Experiment gives ZrSiO4 (I41/amd) a band gap of 7.1 eV (estimate from synchrotron-excited luminescence spectra). We ran r2SCANh on ZrSiO4 in R-3m and found that its computed band-gap energy is 2.7 eV.